When cadmium tin oxide (CdSn2O5) in Cmcm, #63 (in the ZnSn2O5 lattice) is calculated with HSE06, the calculated smallest direct gap is 2.730 eV.
We ran HSE06 on Zn6SeSTe4 in I222, #23 and found that its calculated smallest direct gap is 1.288 eV.
We ran HSE06 on cubic spinel CdIn2O4 (under biaxial strain of -1% in the (110) plane) and found that its calculated smallest direct gap is 2.659 eV.
We ran HSE06 on Al2PSb in Pmc21, #26 and found that its calculated smallest direct gap is 1.476 eV.
We ran DSH on ullmannite-type IrBiTe and found that its calculated smallest direct gap is 1.029 eV.
We ran SCAN0 on NaMg3ZnPAs2 in Pmm2, #25 and found that its calculated smallest direct gap is 2.518 eV.
We ran HSE06+D3(BJ) on zirconium tin selenide (ZrSn2Se6) in C2/m, #12 (in the ZrSn2S6 lattice) (remark: doubtful) and found that its calculated smallest direct gap is 0.832 eV.
When YGaN2 in P-4m2 (+0.5% uniaxial strain along [100]) is calculated with HSE06, the calculated smallest direct gap is 2.890 eV.
We ran HSE06 on scandium gallium aluminum nitride (ScGaAl2N4) in Pmm2, #25 and found that its calculated smallest direct gap is 3.828 eV.
We ran r2SCAN on Ba5Se4Te in Immm, #71 (in the Pb5Se4Te lattice) and found that its calculated smallest direct gap is 1.612 eV.
We ran HSE06 on silver cadmium indium sulfide (AgCd2InS4) in I-42m, #121 and found that its calculated smallest direct gap is 1.765 eV.
When Sn2Ge3SeTe4 in R3m (-2.4% biaxial strain in the (11-20) plane) is calculated with revPBE0+SOC, the calculated smallest direct gap is 0.758 eV.
When Cd3Sc3As3SeS2 in Cm, #8 is calculated with r²SCAN+SOC, the calculated smallest direct gap is 2.188 eV.
We ran HSE06 on NaTlTeSe4 in Cm, #8 and found that its calculated smallest direct gap is 1.407 eV.
When Mg2Be4S3Se3 in P3m1, #156 is calculated with HISS+SOC, the calculated smallest direct gap is 4.852 eV and the reciprocal of the direction-averaged inverse hole effective mass is 0.507 m_0.
When TiSi2C3 in P63mc, #186 (+2% [0001] uniaxial strain) is calculated with SOGGA11, the calculated smallest direct gap is 1.531 eV.
When lead cadmium sulfide (Pb4CdS5) in I4/m, #87 is calculated with BLYP, the calculated smallest direct gap is 1.254 eV.
We ran DD-RSH-CAM on ilmenite-type ZnGeO3 in R-3, #148 and found that its calculated smallest direct gap is 6.256 eV.
We ran HSE06+D3 on zirconium titanium bromide (ZrTiBr8) in P2, #3 (in the HfZrBr8 lattice) and found that its calculated smallest direct gap is 3.176 eV.
When Cs4Cu4Te3Se in Cm, #8 is calculated with r²SCAN+SOC, the calculated smallest direct gap is 1.729 eV.
When ZrTiO4 in C2 is calculated with evGW0@PBEsol, the calculated smallest direct gap is 5.383 eV. As measured, ZrTiO4 (alloy, Pbcn) has a band gap of 3.65 eV (diffuse reflectance at room temperature).
When half-Heusler YPdSb in F-43m (-2.4% biaxial strain in the (001) plane) is calculated with LDA (VWN), the calculated smallest direct gap is 0.922 eV.
When baddeleyite TiO2 ([100]–[010] shear strain: +4.5%) is calculated with DD-r²SCANH, the calculated smallest direct gap is 4.086 eV. Experiment gives unstrained TiO2 (anatase, I41/amd) a smallest direct gap of 3.98 eV (experiment quoted from earlier work).
When rubidium thorium gold telluride (Rb2ThAu2Te4) in C2/m, #12 is calculated with HSE06, the calculated smallest direct gap is 1.441 eV.